## SnReS3Se (P3m1), at 0.5 GPa
rVV10 results
volume per atom: 21.8 Å³ per atom

## trigonal PtTe2 (P-3m1)
optB88-vdW results
volume per atom: 27.0 Å³ per atom
lab value: volume 24.43 Å³/atom (diffraction)